First-principles data

| crystal | space group | case | method | calculated bandgap energy [eV] | expt. |
|---|---|---|---|---|---|
| CoPdCu | P-3m1 | +1.5% biaxial strain in the (0001) plane | PBEsol | 0.00 | - |
| YPdTlO4 | I4mm | - | PW91 | 0.00 | - |
| Fe7Al2Ga2 | P-6m2 | - | PBEsol | 0.00 | - |
| cubic Si₃N₄ | - | pressure: 1.5 GPa | HSE06@PBE | 4.77 | Si3N4 (Fd-3m) at ambient pressure: band gap 4.85 eV (powder, soft X-ray emission and absorption) |